Computed values

Cu3Ag3P2S8 (space group P1), Au_{Ag} (site 3 of 3), 1-in-6 replacement by vdW-DF2 -> calculated widest gap in the density of states around EF 1.004 eV, calculated E_gap (HOMO-LUMO) 1.004 eV; vs experiment: undoped Ag1.5Cu1.5PS4 (alloy, Pmn21): band gap = 2.37 eV (diffuse reflectance)
SnPbMgSe3 (space group P3m1), neutral Mg_{Sn}, supercell size: 54 atoms by DD-RSH-CAM -> calculated widest gap in the density of states around EF 0.796 eV, calculated E_gap (HOMO-LUMO) 0.796 eV
Cu2ScYO4 (space group P-3m1) by M06-HF -> calculated widest gap in the density of states around EF 10.59 eV, calculated E_gap (HOMO-LUMO) 10.59 eV
spinel Ni2GeO4, Hf_{Ni}, 1-in-8 replacement by DD-RSH-CAM (remark: doubtful: the moment doesn't fit the electron count, so bands are partly filled on this k-mesh) -> calculated widest gap in the density of states around EF 3.661 eV, calculated E_gap (HOMO-LUMO) 0.000 eV, total magnetization of the cell 13.5 Bohr magnetons, maximum atom-resolved spin moment 1.842 Bohr magnetons
Sc2VAlO6 (space group R3) by DFT-HSE06 (remark: doubtful) -> calculated widest gap in the density of states around EF 3.039 eV
TiSn2O4 (space group P42/mbc), Mn_{Sn}, 1-in-8 replacement by PBE0-1/3 -> calculated widest gap in the density of states around EF 3.273 eV, calculated E_gap (HOMO-LUMO) 3.273 eV, total magnetization of the cell 5 Bohr magnetons, maximum atom-resolved spin moment 4.232 Bohr magnetons; vs experiment: TiSn2O4 (P42/mbc): optical gap = 1.5 eV (roughly, the onset of the photovoltage, at an unstated temperature, by surface photovoltage spectroscopy, on a powder)
hexagonal InGaO3 (space group P63/mmc), Se substituting for O (4-fold site), 1 in 18 by TPSS -> calculated widest gap in the density of states around EF 1.004 eV, calculated E_gap (HOMO-LUMO) 1.004 eV; vs experiment: undoped InGaO3 (β-Ga2O3 type, C2/m): band gap = 3.3 eV (approximate)
SiO2 (space group C2), V substituting for Si (site 4 of 4), 12.5% V by DSH (remark: doubtful) -> calculated widest gap in the density of states around EF 8.609 eV; vs experiment: undoped SiO2 (phase not stated): band gap = 9.0 eV (indirect)
RhBO3 (space group R-3c), Ru_{Rh}, 1-in-8 replacement by DD-r2SCANH -> calculated widest gap in the density of states around EF 1.989 eV, calculated E_gap (HOMO-LUMO) 1.989 eV, total magnetization of the cell 1 Bohr magnetons, maximum atom-resolved spin moment 0.853 Bohr magnetons
RhNiKCl6 (space group P312), neutral Ni_{i}, supercell size: 27 atoms by DFT-r2SCAN -> calculated widest gap in the density of states around EF 0.634 eV, calculated E_gap (HOMO-LUMO) 0.000 eV
wurtzite ZnSe (space group P63mc), Sn substituting for Zn, 1 in 18 by vdW-DF-cx (remark: doubtful) -> calculated widest gap in the density of states around EF 0.486 eV; vs experiment: undoped ZnSe (wurtzite, P63mc): band gap = 2.83 eV (300 K, direct)
VK3O8 (space group I-42m), Ta_{V}, 1-in-4 replacement by r2SCAN+rVV10 -> calculated widest gap in the density of states around EF 1.751 eV, calculated E_gap (HOMO-LUMO) 1.494 eV
Ga4PAsSb2 (space group Amm2) by HSEsol -> calculated widest gap in the density of states around EF 0.624 eV, calculated E_gap (HOMO-LUMO) 0.624 eV
LiNaK2Te2 (space group P-4m2), neutral Na_{Li}, supercell size: 48 atoms by DD-r2SCANH -> calculated widest gap in the density of states around EF 4.050 eV, calculated E_gap (HOMO-LUMO) 4.050 eV
Zn2Cd5Se3Te4 (space group R3m), neutral Vac_{Zn} (next to 1 Se and 3 Te), supercell size: 42 atoms by N12 -> calculated widest gap in the density of states around EF 0.310 eV, calculated E_gap (HOMO-LUMO) 0.000 eV
zinc-blende HgSe (space group F-43m), Ge_{Hg}, 1-in-16 replacement by DFT-HSE06 -> calculated widest gap in the density of states around EF 0.517 eV, calculated E_gap (HOMO-LUMO) 0.517 eV; vs experiment: undoped HgSe (F-43m): band gap = 0.0 eV (zero-gap material)
BiTaO4 (space group P-1), Fe substituting for Ta (site 1 of 2), 1 in 4 by DD-r2SCANH -> calculated widest gap in the density of states around EF 1.929 eV, calculated E_gap (HOMO-LUMO) 1.929 eV, total magnetization of the cell 3 Bohr magnetons, maximum atom-resolved spin moment 2.656 Bohr magnetons; vs experiment: undoped BiTaO4 (P-1): band gap = 3.06 eV (powder, UV-vis diffuse reflectance)
Ga2SSe2 (space group Imm2), Te substituting for Se, 1 in 18 by DFT-r2SCAN -> calculated widest gap in the density of states around EF 1.799 eV, calculated E_gap (HOMO-LUMO) 1.799 eV
Cd8S4SeTe3 (space group P1) by DFT-HSE06 -> calculated widest gap in the density of states around EF 1.008 eV, calculated E_gap (HOMO-LUMO) 1.008 eV
AlInSc4N6 (space group P2/m), neutral Vac_{Sc} (site 1 of 2), supercell size: 24 atoms by mBJ -> calculated widest gap in the density of states around EF 2.128 eV, calculated E_gap (HOMO-LUMO) 0.000 eV
Ni4MgO8 (space group R-3m) by DFT-HSE06 (remark: not the ground state) -> calculated widest gap in the density of states around EF 1.768 eV, calculated E_gap (HOMO-LUMO) 1.768 eV, maximum atom-resolved spin moment 1.715 Bohr magnetons
SnZrBa2O6 (space group Fm-3m), As_{O}, 1-in-24 replacement by DFT-HSE06 -> calculated widest gap in the density of states around EF 2.476 eV, total magnetization of the cell 1 Bohr magnetons, maximum atom-resolved spin moment 0.362 Bohr magnetons; vs experiment: undoped BaZr0.5Sn0.5O3 (alloy, Pm-3m): band gap = 4.2 eV (UV-vis diffuse reflectance at room temperature)
Ga7Te10 (space group R32) by DFT-HSE06 -> calculated widest gap in the density of states around EF 1.648 eV, calculated E_gap (HOMO-LUMO) 1.648 eV
CsNaSe (space group P4/nmm), neutral Se interstitial, 24-atom cell by MS0 -> calculated widest gap in the density of states around EF 2.735 eV, calculated E_gap (HOMO-LUMO) 2.735 eV